{"compound": "(001)-oriented GeSnO4 surface", "space_group": "P21/c, monoclinic", "system": "10.3 Å slab", "method": "revPBE", "remark": "doubtful: it includes the strain energy of another functional's geometry", "surface energy [J m⁻²]": 1.14}
{"compound": "α-tantalum", "method": "DFT-PBE", "V/N [Å³ per atom]": 18.3, "experimental value": "volume 18.06 Å³/atom (diffraction)"}
{"compound": "Al5GaAs2Sb4", "space_group": "C2, monoclinic", "method": "DFT (LDA)", "E_form [eV per atom]": -0.22}
{"compound": "(11-20)-oriented Ru2RhCo2 surface", "space_group": "R3m, rhombohedral", "system": "7.8 Å slab", "method": "DFT-PBEsol", "surface energy [J m⁻²]": 2.92}
{"compound": "2H-lanthanum dibromide", "space_group": "P63/mmc, hexagonal", "system": "freestanding sheet, 4 ML", "method": "PBE+D3(BJ)", "DOS within ~0.2 eV of E_F [states/eV per atom]": 1.446}
{"compound": "SnPbSSe", "space_group": "P3m1", "system": "(11-20) surface, 8.1 Å film", "method": "HSE03", "remark": "doubtful: the cells may differ in a second way, such as a distortion that only some of them made, so their differences needn't come from the stated change", "computed band-gap energy [eV]": 1.00}
{"compound": "Na4PBr", "space_group": "R-3m, rhombohedral", "system": "Br-site S, 1/4 substitution", "method": "DFT-PBEsol", "remark": "doubtful: the moment doesn't fit the electron count, so bands are partly filled on this k-mesh", "total magnetic moment per cell [μB]": 0.776, "maximum site-projected spin moment [μB]": 0.072}
{"compound": "AlIn5PNAs3Sb", "space_group": "P1, triclinic", "method": "DFT-PBE", "V/N [Å³ per atom]": 26.3}
{"compound": "(110)-oriented rock-salt potassium chloride surface", "system": "11.3 Å slab", "method": "hybrid DFT (HSE06)", "computed direct gap E_g,dir [eV]": 5.498, "experimental value": "bulk KCl (rock-salt, Fm-3m): band gap 8.5 eV (approximate)"}
{"compound": "ScNbS2Se2", "space_group": "C2/m, monoclinic", "method": "PBE+D3(BJ)", "DOS within ~0.2 eV of E_F [states/eV per atom]": 0.218}
{"compound": "Li3Ag", "space_group": "Fm-3m", "system": "neutral Ag vacancy, 32-atom cell, Ag-rich", "method": "PBE+D3(BJ)", "remark": "doubtful: it includes the strain energy of another functional's geometry", "formation energy [eV]": 1.21}
{"compound": "ZnGeTe3", "space_group": "Pm", "method": "PET-OMAD-S (machine-learned potential)", "largest normal-mode wavenumber at the simulation cell's Brillouin-zone center [1/cm]": 185.5}
{"compound": "GeSi3O8", "space_group": "Cmmm", "system": "neutral Si vacancy (site 1 of 2), 24-atom cell, from the pure elements", "method": "PET-OMat-S (machine-learned potential)", "formation energy [eV]": 13.66}
{"compound": "Cs2CaSnBr6", "space_group": "P4/mmm, tetragonal", "method": "HSE06@PBE", "computed band-gap energy [eV]": 1.84}
{"compound": "(100)-oriented Ni2Au surface", "space_group": "C2/m, monoclinic", "system": "19.6 Å slab", "method": "DFT (LDA)", "work function φ [eV]": 5.31}
{"compound": "(010)-oriented In3GaSb4 surface", "space_group": "Cm, monoclinic", "system": "11.6 Å slab", "method": "DFT-PBE", "E_vac − E_VBM [eV]": 4.53}
{"compound": "ScInN2", "space_group": "C2/m, monoclinic", "method": "DFT-PBEsol", "bulk modulus K [GPa]": 195}
{"compound": "TaWSe4", "space_group": "P-6m2, hexagonal", "system": "W-site In, 1/4 substitution", "method": "PBE+D3(BJ)", "substitution energy E_sub [eV]": 3.65}
{"compound": "theta-Al2Cu", "system": "neutral interstitial H, 24-atom supercell", "method": "PBE+D3", "DOS within ~0.4 eV of E_F [states/eV per atom]": 0.315}
{"compound": "(11-20)-oriented GaAl2P3 surface", "space_group": "P3m1, trigonal", "system": "5.8 Å slab", "method": "DFT-PBE", "computed direct gap E_g,dir [eV]": 0.568}
{"compound": "(100)-oriented CoCuGe2 surface", "space_group": "Pmn21, orthorhombic", "system": "5.2 Å slab", "method": "vdW-DF2", "DOS within ~0.2 eV of E_F [states/eV per atom]": 0.527}
{"compound": "GeSiS2O2", "space_group": "C2, monoclinic", "method": "PBE+D3(BJ)", "remark": "doubtful: it includes the strain energy of another functional's geometry", "mixing energy relative to GeSiO4 and GeSiS4 in the I-4 structure [meV/atom]": 62.93}
{"compound": "(010)-oriented alpha-titanium monoxide surface", "space_group": "C2/m, monoclinic", "system": "6.1 Å slab", "method": "DFT (r2SCAN)", "work function φ [eV]": 2.72, "experimental value": "TiO (phase not stated): work function 4.7 eV (photoemission spectroscopy)"}
{"compound": "CuGaSTe", "space_group": "R3m", "system": "(11-20) surface, 7.9 Å film", "method": "DFT-PBEsol", "surface energy [J m⁻²]": 0.32}